Calculated properties

At the DFT-r2SCAN level, ZnLuAlTe₄ (space group #82) shows a volume per atom of 34.9 A^3/atom.

At the DFT-r2SCAN level, V₇W₅ (space group #65) (constrained to the Ta₇W₅ lattice) shows a mean nearest-neighbor separation of 2.797 Å and a mean first-shell distance at the V site of 2.983 Å.

At the DFT (LDA) level, Zr₃GaC (space group #63) shows a N(E) within ~0.2 eV of E_F of 0.749 states/eV per atom.

At the r²SCAN+D3(BJ) level, ordered PtSe₁.₈Te₀.₂ (space group #8) shows a volume per atom of 21.3 A^3/atom.

According to r²SCAN+rVV10, Nb₄WSe₁₀ (space group #160) (under biaxial strain of +1.5% in the (0001) plane) has a N(E) within ~0.4 eV of E_F of 0.593 states/eV per atom, a ΔE vs. the undeformed cell of 5.942 meV atom⁻¹ and a direction-averaged in-plane stress σ_ip (positive for tension) of 2.956 GPa.

According to DFT-r2SCAN, Ag₂CuSn₂ (space group #12) has a volume per atom of 20.0 A^3/atom.

At the DFT-HSE06 level, V2AlN (space group P63/mmc) (on the lattice of Ti2AlN) shows a N(E) within ~0.2 eV of E_F of 0.525 states/eV per atom.

According to TASK, Cs2PtBi2 (space group Cmcm) (remark: doubtful) has a harmonic mean of the directional hole effective masses of 0.840 m_0.

At the SevenNet-l3i5 (machine-learned potential) level, CoRu₅Sn₆ (space group #12) shows a lowest q = 0 optical phonon frequency ν_opt (minus sign if imaginary) of 46.94 1/cm.

At the DFT-PBEsol level, InCuSb (space group #216) shows a N(E) within ~0.2 eV of E_F of 0.436 states/eV per atom.

At the RPA@r²SCAN level, InB₃N₂As₂ (space group #25) shows a ΔE_f of 0.35 eV/atom.

At the DFT-HSE06 level, CaIrO3-type Al2O3 (space group Cmcm) (at 3 GPa) shows a theoretical band gap of 6.68 eV. In experiments on Al2O3 (hR10, R-3c) at ambient pressure, the band gap is 8.7 eV (ceramic, >99% purity).

According to DFT-PBEsol, FeCo₃Si₂ (space group #12) (at 7.5 GPa) has a unit-cell edge length a of 6.553 Å, a b of 3.898 Å, a lattice constant c of 4.808 Å, a density ρ of 7.818 g/cc, a mean nearest-neighbor separation of 2.287 Å and a distance from cobalt to the closest atom in its first coordination shell of 2.230 Å.

At the DFT-HSE06 level, ZnH₁₂TeO₉ (space group #146) shows a theoretical minimum direct band gap of 5.971 eV.

At the MGGAC level, Pb₂Hf₂ZrO₈ (space group #12) shows a harmonic mean of the directional hole effective masses of 0.757 m_0 and a median of the optical transition energies of 7.626 eV.

According to DFT-PBEsol, CaAuGa (space group #62) has a volume per atom of 20.7 A^3/atom. In the lab, it shows a volume of 21.31 Å³/atom (diffraction).

At the RPA@r²SCAN level, HgGeTeO₆ (space group #149) shows a ΔE_f of -1.22 eV/atom.

According to DFT-HSE06, PbTaNO2 (space group P4mm) (on the lattice of CaTaNO2) has a theoretical minimum direct band gap of 2.628 eV and a harmonic mean of the directional hole effective masses of 0.324 m_0.

At the PET-OMat-S (machine-learned potential) level, NaIn₄I₅ (space group #166) shows a ΔE_f of -0.74 eV/atom.

At the DFT-PBEsol level, ScPt2Zn2 (space group P4/mmm) shows a B_0 of 137 GPa.

According to SevenNet-l3i5 (machine-learned potential), TiZnCd2 (space group P4/mmm) has a B_0 of 77 GPa.

At the PET-OMat-S (machine-learned potential) level, stannite copper iron tin sulphide (remark: not the ground state) shows a volume per atom of 20.0 A^3/atom. Experiment gives it a volume of 19.91 Å³/atom (diffraction).

At the revTPSS level, TiCoCuNi (space group #216) shows a N(E) within ~0.2 eV of E_F of 0.892 states/eV per atom and a mean carrier speed at the Fermi energy of 2.048 10⁵ m/s.

According to DFT-PBEsol, UNi₄Zn (space group #216) (under biaxial strain of +0.8% in the (001) plane) has a volume per atom of 13.0 A^3/atom.